First-principles data

As measured, CsH (Fm-3m) has a formation enthalpy of -49.3 kJ/mol. When B2 cesium hydride is calculated with DFT-HSE06, the E$_{form}$ is -0.14 eV atom⁻¹.
We ran DFT-PBEsol on La2 Pt1 Si2 (space group C2/m) and found that its E$_{form}$ is -0.99 eV atom⁻¹.
We ran r²SCAN+rVV10 on Br2 Cl2 Cs2 Sr1 (space group I2$_1$2$_1$2$_1$) and found that its E$_{form}$ is -2.36 eV atom⁻¹.
When Co2 Cs5 F12 (space group P4/m) is calculated with r²SCAN+U, the E$_{form}$ is -2.61 eV atom⁻¹.
We ran r²SCAN+U on Ni1 O2 Rb1 (space group Pna2$_1$) and found that its E$_{form}$ is -1.17 eV atom⁻¹.
Measurements on Cr1 Cs3 O4 (phase not stated) find a formation enthalpy of -1543.1 kJ/mol. When Cr1 Cs3 O4 (space group Pnma) is calculated with r²SCAN+U, the E$_{form}$ is -1.98 eV atom⁻¹.
When C2 Cs2 Pt1 (space group P$\bar{3}$m1) is calculated with DFT-r2SCAN, the E$_{form}$ is -0.18 eV atom⁻¹.
We ran DFT-r2SCAN on Ba3 O12 Re2 Sr1 Ti2 (space group P4/mmm) and found that its E$_{form}$ is -2.87 eV atom⁻¹.
We ran r²SCAN+rVV10 on Cl5 Rb1 Tl4 (space group P2$_1$) (NM calculation) and found that its E$_{form}$ is -1.39 eV atom⁻¹.
When ThTc2Ru2B4 (space group P-4) is calculated with DFT-r2SCAN, the E$_{form}$ is -0.51 eV atom⁻¹.
We ran DFT-r2SCAN on As3 Bi2 La3 Ta1 (space group P6$_3$/mcm) and found that its E$_{form}$ is -1.16 eV atom⁻¹.
When Cs1 Cu1 Fe2 S4 (space group C2) is calculated with DFT-r2SCAN, the E$_{form}$ is -0.70 eV atom⁻¹.
When B1 Ir6 Ta1 Ti1 (space group P4/nmm) is calculated with DFT-r2SCAN, the E$_{form}$ is -0.68 eV atom⁻¹.
When Al1 Ga1 Li2 S4 (space group Pc) is calculated with DFT-PBE, the E$_{form}$ is -1.17 eV atom⁻¹.
We ran DFT-r2SCAN on Ni3 Th7 (space group P6$_3$mc) and found that its E$_{form}$ is -0.26 eV atom⁻¹.
We ran DFT-r2SCAN on C1 Hf5 Ir3 (space group P6$_3$/mcm) and found that its E$_{form}$ is -0.90 eV atom⁻¹.
When Li$_3$FeN$_2$ (lithium iron nitride) (space group Ibam) is calculated with DFT-HSE06, the E$_{form}$ is -0.50 eV atom⁻¹.
In experiments on CrN (Fm-3m), the formation enthalpy is -0.608 eV/atom (298 K, Kubaschewski thermochemical tables). When CrN (chromium nitride) (space group Pm$\bar{3}$m) is calculated with DFT-PBE, the E$_{form}$ is -0.23 eV atom⁻¹.
We ran DFT-r2SCAN on W2MoN2 (space group R-3m) and found that its E$_{form}$ is -0.37 eV atom⁻¹.
When As3 K2 Mo3 Rb1 (space group P2$_1$/m) is calculated with DFT-r2SCAN, the E$_{form}$ is -0.36 eV atom⁻¹.
We ran DFT-r2SCAN on Cr2 Li8 O9 (space group P$\bar{1}$) and found that its E$_{form}$ is -2.12 eV atom⁻¹.
Measurements on Ga2Se3 (cubic, F-43m) find a formation enthalpy of -408.8 kJ/mol, or -0.8474 eV/atom (298 K). When beta-gallium(III) selenide (space group Cc) is calculated with rev-vdW-DF2, the E$_{form}$ is -0.56 eV atom⁻¹.
We ran DFT-r2SCAN on As1 Fe1 Ge1 Ir1 (space group P2$_1$/m) and found that its E$_{form}$ is -0.17 eV atom⁻¹.
We ran DFT-PBEsol on Cu1 Ga4 S8 Zn1 (space group P1) and found that its E$_{form}$ is -0.62 eV atom⁻¹.
We ran DFT-r2SCAN on Cr1 Rb1 Se2 (space group R3m) and found that its E$_{form}$ is -1.09 eV atom⁻¹.
When F7 In4 Sc1 (space group F$\bar{4}$3m) is calculated with r²SCAN+U, the E$_{form}$ is -2.50 eV atom⁻¹.
When Pd2 Sr1 Tl1 (space group R$\bar{3}$m) (NM calculation) is calculated with DFT-r2SCAN, the E$_{form}$ is -0.53 eV atom⁻¹.
When Ge2 P1 Pd6 (space group P$\bar{6}$2m) is calculated with DFT-r2SCAN, the E$_{form}$ is -0.52 eV atom⁻¹.
We ran r²SCAN+rVV10 on O8 Pb1 Sr1 U2 (space group R$\bar{3}$m) and found that its E$_{form}$ is -3.10 eV atom⁻¹.
When B1 Sn1 Ti2 (space group Cmcm) is calculated with DFT-r2SCAN, the E$_{form}$ is -0.48 eV atom⁻¹.
We ran DFT-PBE on Cs1 Ho1 Te2 (space group R$\bar{3}$m) and found that its E$_{form}$ is -1.38 eV atom⁻¹.
When CsPd3PbS2 (space group R-3m) is calculated with DFT-r2SCAN, the E$_{form}$ is -0.58 eV atom⁻¹.